First-principles data

According to MACE-MPA-0 (machine-learned potential), C49-titanium disilicide has a volume per atom of 14 Å³/atom. Experimentally, TiSi2 (Fddd) has a volume of 14.14 Å³/atom (diffraction). According to PBE, ordered Sn0.25Ge0.75 [P3m1, trigonal] has a volume per atom of 27 Å³/atom. At the SevenNet-0 (machine-learned potential) level, Ba4Mg2P3Cl3 [C2/m, monoclinic] shows a volume per atom of 33 Å³/atom. According to PBE, TiVSiGe [Cm] has a volume per atom of 15 Å³/atom. At the MACE-MPA-0 (machine-learned potential) level, SrCaO2 [P-6m2] shows a volume per atom of 16 Å³/atom. At the PET-OMat-S (machine-learned potential) level, ordered CoAl0.75Ga0.25 [Im-3m, cubic] shows a volume per atom of 12 Å³/atom. At the SevenNet-l3i5 (machine-learned potential) level, L12 NbCo3 [Pm-3m] shows a volume per atom of 12 Å³/atom. At the PBEsol level, TiIrSi [Pnma] shows a volume per atom of 14 Å³/atom. According to SevenNet-l3i5 (machine-learned potential), HfPdNi2Ge2 [P4mm, tetragonal] has a volume per atom of 15 Å³/atom. According to PET-MAD-S 1.6+D3(BJ) (machine-learned potential), HfSnZr2S8 [P2/m] has a volume per atom of 23 Å³/atom. According to PBE, MgO (magnesium oxide) has a volume per atom of 10 Å³/atom. In the lab, it shows a volume of 9.34 Å³/atom (300 K, diffraction). At the MACE-MPA-0+D3(BJ) (machine-learned potential) level, Sb2Te3 (antimony telluride) [R-3m, rhombohedral] shows a volume per atom of 32 Å³/atom. Measurements on Sb2Te3 (R-3m) find a volume of 31.97 Å³/atom (302 K, diffraction). According to PET-OMAD-S (machine-learned potential), Ti6C5N [C2/m] has a volume per atom of 10 Å³/atom. According to PBEsol, SbBN2 [R3m, rhombohedral] has a volume per atom of 11 Å³/atom. According to PET-OMat-S (machine-learned potential), FeCoNi [Imm2] has a volume per atom of 10 Å³/atom. At the PET-OMat-S (machine-learned potential) level, CuTiSn [P63mc] shows a volume per atom of 17 Å³/atom.